Simulation summary

Crystal & Space group & Case & measured & Functional & Remark & Result \\
\hline
Sn4SeS3 & Cm & Cm order with 40% unlike pairs & - & r²SCAN+rVV10 & - & total energy with respect to the Cm configuration with 50% unlike-atom pairs 0.092 meV atom⁻¹ \\
CeAu2Sn2 & I4/mmm & - & - & GGA-PBEsol & doubtful & density of states within about 0.2 eV of the Fermi energy 2.082 states/eV per atom; largest single-site spin moment (m$_{max}$) 0.916 μ_B \\
scandium zirconium titanium silicide (ScZr$_{4}$TiSi$_{4}$) & P4/m & - & - & HSE & - & density of states within about 0.2 eV of the Fermi energy 0.643 states/eV per atom; Hill-averaged shear modulus G$_{H}$ 76.63 GPa; Young's modulus E in the Hill approximation 194.3 GPa; C$_{11}$ 228.0 GPa; C$_{12}$ 111.4 GPa; C$_{13}$ 87.95 GPa \\
Al$_{2}$In$_{4}$Sb$_{3}$As$_{3}$ & P-4m2 & -1.2% (001) biaxial strain & - & GGA-PBEsol & doubtful & k at 589 nm 1.234 \\
sodium gold hafnium telluride (NaAu$_{3}$HfTe$_{4}$) & P-43m & - & - & GGA-PBEsol & - & average volume per atom 30.1 A^3/atom \\
V-Cr compound V$_{3}$Cr$_{4}$ & R-3 & external pressure of 7.5 GPa & - & BEEF-vdW & - & average volume per atom 11.9 A^3/atom \\
lithium magnesium zinc fluoride (Li$_{2}$MgZnF$_{6}$) & P4/mmm & - & - & r²SCAN+D3(BJ) & - & CBM effective mass 0.62 m_e \\
Sr4AgCu3 & Pmm2 & +1% uniaxial strain along [100], other dimensions held & - & BEEF-vdW & - & density of states within about 0.2 eV of the Fermi energy 0.574 states/eV per atom \\
BaCsTeF & P4/nmm & - & - & GGA-PBEsol & - & average volume per atom 32.8 A^3/atom \\
CoCs$_{2}$SeSF & Cm & -1% uniaxial deformation along [11-20] & - & HSE & doubtful & hole effective mass (harmonic mean over directions) 1.421 m_e \\
Rh-In compound RhIn$_{2}$ & Pnma & - & - & r²SCAN & - & bulk modulus B 86 GPa \\
Ta2Nb7 & C2/m & at 8 GPa & - & PET-OMAD-S (machine-learned potential) & - & average volume per atom 16.7 A^3/atom \\
InB$_{3}$N$_{2}$P$_{2}$ & Pmm2 & +3% (010) biaxial strain & - & optB88-vdW & doubtful: the gap is so narrow that the bands may be crossed or inverted & calculated E$_{gap}$ 0.13 eV \\
Au-In compound AuIn$_{2}$ & Pnma & +0.8% (100) biaxial strain & unstrained AuIn2 (Fm-3m): volume = 22.91 Å³/atom (diffraction) & r²SCAN & - & average volume per atom 22.7 A^3/atom \\
Ag$_{4}$C$_{4}$N$_{4}$Te$_{3}$S & Pm & (001) biaxial strain, ε$_{∥}$ = +4.5%, ε$_{⊥}$ = 0 & - & HSE & - & strong-absorption onset (α = 10 μm⁻¹) 3.343 eV; 589 nm reflectivity 13.35 %; n at 589 nm 2.151; n at 193 nm 1.510; k at 193 nm 1.278 \\
SnTiSSe3 & Pm & - & - & r²SCAN+rVV10 & - & average of the 6 shortest interatomic distances from the Ti site 2.548 Å \\
TiWSSe$_{3}$ & C2/m & - & - & r²SCAN+D3(BJ) & - & density of states within about 0.4 eV of the Fermi energy 0.500 states/eV per atom \\
Rh3Co & Pm-3m & +1.5% uniaxial strain along [110] & - & r²SCAN & - & magnetic moment 0.94 Bohr magnetons per atom \\
WRu4NiAl2 & R-3m & +1.2% biaxial strain in the (10-10) plane & - & r²SCAN & - & strain perpendicular to the (10-10) plane -0.893 % \\
barium zinc silicide (BaZnSi) & P6$_{3}$/mmc & +2.4% (10-10) biaxial strain & - & MACE-MPA-0 (machine-learned potential) & - & energy relative to the unstrained structure 8.393 meV atom⁻¹; mean in-plane normal stress in the tension-positive convention 1.959 GPa \\
MoKCsOF$_{5}$ & Imm2 & - & - & HSEsol & - & magnetic moment 0.11 Bohr magnetons per atom \\
silicon diselenide & P2$_{1}$/c & - & SiSe2 (phase not stated): band gap = 2.4 eV & GGA-PBEsol & - & calculated E$_{gap}$ 1.96 eV \\
La$_{2}$S$_{2}$HF & Pmmn & - & - & HSE & - & calculated E$_{gap}$ 3.19 eV \\
Al$_{5}$In$_{2}$As$_{6}$Sb & R3m & +1.5% uniaxial deformation along [1-100] & - & vdW-DF3-opt1 & - & calculated E$_{gap}$ 0.00 eV \\
Ti-Ta-Co-Al compound TiTa$_{2}$CoAl$_{8}$ & Pmm2 & - & - & r²SCAN & - & unit-cell edge length a 3.908 Å; lattice constant b 3.925 Å; unit cell dimension c 11.79 Å; crystal density 6.288 g cm⁻³; average nearest-neighbor distance ⟨d$_{NN}$⟩ 2.644 Å \\
Zn$_{5}$CaSe$_{2}$Te$_{4}$ & P3m1 & - & - & PET-OMat-S (machine-learned potential) & - & average volume per atom 29.5 A^3/atom \\
Cr-Mg-Ga compound Cr$_{4}$MgGa & P4/nmm & - & - & r²SCAN+rVV10 & not the ground state; doubtful: it includes the strain energy of another functional's geometry & enthalpy of formation 0.20 eV atom⁻¹ \\
nickel aluminum selenide (NiAl$_{2}$Se$_{4}$) & C2/m & - & - & GGA-PBEsol & not the ground state; doubtful & density of states within about 0.2 eV of the Fermi energy 0.458 states/eV per atom \\
Sc3O & R-3c & - & - & SevenNet-l3i5 (machine-learned potential) & - & C$_{44}$ 40.98 GPa; ν (Hill average) 0.322; speed of sound (longitudinal, polycrystalline) 7.182 km/s; transverse acoustic velocity v$_{T}$ in polycrystalline form 3.677 km/s; θ$_{D}$ from the mean sound velocity 471.6 K \\
pyrochlore Sc2Si2O7 & Fd-3m & +2.25% shear strain between [001] and [110] & - & r²SCAN & doubtful & CBM effective mass 1.94 m_e \\
yttrium cobalt germanide (YCo$_{2}$Ge$_{2}$) & I4/mmm & - & - & HSE & - & density of states within about 0.2 eV of the Fermi energy 0.238 states/eV per atom \\
C18H10Cl2O2S2 & P-1 & - & optical gap = 2.08 eV (295 K, optical spectroscopy) & HSE06+D3 & - & calculated E$_{gap}$ 2.07 eV \\